Calculated properties

## 1T-vanadium ditelluride, +3% biaxial strain in (0001), no Poisson relaxation
rev-vdW-DF2 results
density of states within about 0.2 eV of the Fermi level: 0.885 states/eV per atom
mean Fermi velocity: 1.930 10⁵ m/s
spin polarisation near the Fermi level: 62.21 %
largest spin moment on one atom: 1.237 μB
orbital moment of the most magnetic element: -0.025 μB
energy relative to the unstrained cell: 9.611 meV/atom

## Ru2Al3 (space group I4/mmm), -0.5% biaxial strain in the (001) plane
OFR2 results
volume: 13.4 Å³ per atom

## rhombohedral ScB6As7 (space group No. 146)
r2SCAN results
bulk modulus: 113 GPa

## orthorhombic Y3Ni4Ge4 (space group No. 71)
PBEsol results
calculated band gap: 0.00 eV

## trigonal B6P3AsSb2 (space group No. 156)
r2SCAN results
bulk modulus: 136 GPa

## monoclinic Ca2N2I (space group No. 15)
r2SCAN results
volume: 20.1 Å³ per atom

## Li2CdGeS3Se (space group Cm)
PBEsol results
lowest optical phonon at the zone centre (negative if imaginary): 64.00 cm⁻¹
mean electronic relative permittivity: 5.551
long-wavelength refractive index (mean over directions): 2.356

## monoclinic Cs2Sr2STe2 (space group No. 12)
WC results
calculated band gap: 2.40 eV

## Ta2Co3NiSi4 (space group P-4m2)
PBEsol results
bulk modulus: 227 GPa

## cubic ZrPt7 (space group No. 225)
MN12-SX results
density of states within about 0.2 eV of the Fermi level: 0.754 states/eV per atom

## orthorhombic Cu3PSe4 (copper selenophosphate) (space group No. 31), uniaxial strain ε = +1% along [100]
GW (G0W0 from r2SCAN) results
remark: doubtful: the result may owe much to the strain of another method's geometry
calculated smallest direct gap: 0.624 eV
observed: unstrained Cu3PSe4 (Pmn21): band gap = 1.35 eV (optical band gap)

## hexagonal ditantalum nitride (space group No. 162), +1.5% biaxial strain parallel to (0001)
PET-OMat-S (machine-learned potential) results
volume: 13.7 Å³ per atom

## ScGe2SbTe5 (space group P3m1)
r2SCAN+rVV10 results
volume: 29.1 Å³ per atom

## rhombohedral La2PtNi3 (space group No. 166)
r2SCAN+rVV10 results
density of states within about 0.2 eV of the Fermi level: 0.541 states/eV per atom

## orthorhombic SrCuO2 (space group No. 65), using the SrAgO2 cell parameters
HLE17 results
density of states within about 0.2 eV of the Fermi level: 0.445 states/eV per atom

## orthorhombic NaCuSe (space group No. 67)
PBEsol results
lattice constant a: 6.847 Å
lattice constant b: 8.539 Å
lattice constant c: 4.982 Å
density: 3.774 g/cm³
mean distance to the nearest neighbour: 2.475 Å
shortest distance from Cu to its first shell of neighbours: 2.250 Å